Calculated properties

Task: estimate the PBEsol result for high quartz (SiO2) (uniaxial strain ∥ [11-20]: +2%).
Answer: calculated lowest direct bandgap 5.695 eV
In experiments on unstrained SiO2 (P42/mnm), the optical gap is 8.75 eV (single crystal, 290 K, optical absorption threshold).

Q: What does PBE give for Ga5P3As2 [R3m] (on the lattice of Al5P3As2)?
A: The calculated lowest direct bandgap is 0.875 eV.
In experiments on GaP0.6As0.4 (alloy, F-43m), the smallest direct gap is 2.16 eV (polycrystal, 1e+17 carriers per cm³, 300 K, electroreflectance).

Task: estimate the PBEsol result for Al3InO6 [No. 8] (under biaxial strain of +1.6% in the (001) plane, other dimensions fixed).
Answer: calculated lowest direct bandgap 3.047 eV

Q: What does HSE06@PBE give for Nb2YLaO8 [No. 5]?
A: The calculated lowest direct bandgap is 5.738 eV.